With DFT (PBEsol), we obtain for Ir2CoNiGe8 in I4/mmm, no. 139 a DOS within ~0.4 eV of EF of 0.338 states/eV per atom, a highest phonon frequency at q = 0 for the cell used in the calculation of 240.2 cm^-1 and a mixing enthalpy with respect to P4/mmm IrCoGe4 and P4/mmm IrNiGe4 of -6.192 meV/atom.
Calculations on Cu2YGaSe4 in I-42m, no. 121 with N12 (remark: doubtful) yield a hole effective mass (harmonic mean over directions) of 0.711 m_0.
With AM05, we obtain for La2CrMoO8 in C2 a net spin moment of 0.17 μB per atom.
With HSE06 hybrid DFT, we obtain for ScNbCo4 in F-43m, no. 216 (ε_biax = +2% in the (110) plane) a volume per atom of 12.8 Å³ per atom.
With vdW-DF-cx, we obtain for vacancy-ordered double perovskite Rb2SnCl6 in Fm-3m a volume per atom of 28.7 Å³ per atom. In experiments on Rb2SnCl6 (Fm-3m), the volume is 28.94 Å³/atom (diffraction).
Calculations on KNaMg2Bi2 in P4mm, no. 99 with HSE06 hybrid DFT yield a ΘD (elastic) of 170.7 K.
With HISS+SOC, we obtain for Ba2GaSbO6 in Fm-3m a me* of 0.24 m_0.
With r2SCAN meta-GGA, we obtain for In5AlAs6 in P3m1, no. 156 a cell length a of 4.257 Å, a cell length c of 21.03 Å, a density of 5.286 g/cm³ and an average nearest-neighbor distance ⟨dNN⟩ of 2.593 Å.
Calculations on Bi2STeCl2 in P3m1, no. 156 (-1% axial strain in the [0001] direction) with DFT-LDA yield a volume per atom of 28.4 Å³ per atom.
Calculations on Rh4NiIrAl6 in I4/mmm, no. 139 with HSE06 hybrid DFT (remark: without LO-TO splitting) yield a top zone-centre optical mode of 396 cm^-1.
Calculations on ScInZr2N4 in Cmmm, no. 65 with DFT (PBEsol) yield a DOS within ~0.2 eV of EF of 0.236 states/eV per atom, an arithmetic mean of the Voigt and Reuss shear moduli of 137.7 GPa, a Young's modulus (Voigt–Reuss–Hill average) of 344.6 GPa, a VRH Poisson's ratio of 0.251, a longitudinal wave speed cL in a polycrystal of 7.706 km/s and a S-wave velocity of the polycrystalline material of 4.441 km/s.
Calculations on AuAg2Sn in P4/mmm, no. 123 with DFT (PBEsol) yield a DOS within ~0.2 eV of EF of 0.302 states/eV per atom, an average band velocity magnitude at EF of 11.15 10⁵ m/s, an arithmetic mean of the Voigt and Reuss shear moduli of 23.19 GPa, a Young's modulus (Voigt–Reuss–Hill average) of 65.04 GPa, an elastic stiffness coefficient c11 of 137.2 GPa and an elastic stiffness coefficient c12 of 107.7 GPa.
Calculations on Zr2TiRh in P4/mmm, no. 123 with DFT-LDA yield a DOS within ~0.2 eV of EF of 1.349 states/eV per atom and an average band velocity magnitude at EF of 2.576 10⁵ m/s.
With vdW-DF3-opt1, we obtain for IrPt2Al2 in P-3m1, no. 164 a formation energy from the elements of -0.76 eV per atom.
With r2SCAN meta-GGA, we obtain for Mg2ZrIn in C2/m, no. 12 a calculated band gap of 0.00 eV.
With HSE06 hybrid DFT, we obtain for Na2ScInI6 in R3, no. 146 a calculated lowest direct band-gap energy E_dir of 2.785 eV.
With PET-MAD-S 1.6 (machine-learned potential), we obtain for chalcopyrite ZnSnN2 (ε_biax = -1% in the (001) plane) a lowest optical phonon frequency at Γ (imaginary shown as negative) of 143.4 cm^-1.
With HISS, we obtain for ZrSi2CGe2 in Imm2, no. 44 (ε_biax = -3% in the (100) plane) a calculated band gap of 0.00 eV.
Calculations on Li2SnF6 in P-31m, no. 162 (using the Li2PbF6 cell parameters) with r2SCAN meta-GGA yield an εs of 7.5.
With PET-MAD-S 1.6 (machine-learned potential), we obtain for BaMgTe2 in R-3m, no. 166 a formation energy from the elements of -1.54 eV per atom.
With r2SCAN meta-GGA, we obtain for alpha-SnS in Pnma, no. 62 (ε_biax = -1% in the (100) plane) a cell length a of 11.47 Å, a unit cell dimension b of 3.919 Å, a cell length c of 4.501 Å, a density of 4.950 g/cm³, an average nearest-neighbor distance ⟨dNN⟩ of 2.634 Å and a shortest S–neighbor distance in the first coordination shell of 2.634 Å. Experiment gives SnS (Pnma) a = 11.2, b = 3.987, c = 4.334 Å (diffraction, on the paper's own axes). Experiment gives unstrained SnS (orthorhombic, Pnma) a density of 5.08 g/cm³.
Calculations on CsSc2F7 in Cmmm, no. 65 with DFT (PBEsol) yield a me* of 2.41 m_0.
With r2SCAN meta-GGA, we obtain for Ti4C2AsSe in P-6m2, no. 187 a DOS within ~0.2 eV of EF of 0.417 states/eV per atom.
Calculations on hexagonal MoP (+2.4% axial strain in the [1-100] direction) with r2SCAN+SOC yield a volume per atom of 14.6 Å³ per atom. As measured, unstrained MoP (P-6m2) has a volume of 14.35 Å³/atom (diffraction).
Calculations on Mo2CuB2 in Immm, no. 71 with r2SCAN meta-GGA yield an electron-phonon interaction constant lambda of 0.364 and an electron mean free path λ (300 K) of 7.238 nm.
With BEEF-vdW, we obtain for Sr2CuSn3 in Cm a formation energy from the elements of -0.42 eV per atom.
Calculations on Zr2Sn2PtS10 in P-3m1, no. 164 with TM yield a calculated band gap of 0.74 eV.
Calculations on SiTe in Cmc21, no. 36 (ε_biax = -1% in the (010) plane) with rVV10 yield a strain energy per atom of 1.613 meV/atom and an average in-plane normal stress (+ tensile, − compressive) of -0.860 GPa.
Calculations on HfAgPtZn in I-4m2, no. 119 with DFT (PBEsol) yield a bulk modulus B0 of 164 GPa.
With HSE06 hybrid DFT, we obtain for Sr2TiNbO6 in I4/m (+2% uniaxial strain along [110]) a DOS within ~0.2 eV of EF of 0.192 states/eV per atom.
Calculations on Sc3InS6 in R3, no. 146 with r2SCAN+rVV10+SOC yield a formation energy from the elements of -1.89 eV per atom.
Calculations on LuCoBN in P4/nmm, no. 129 with DFT-LDA yield a volume per atom of 10.3 Å³ per atom.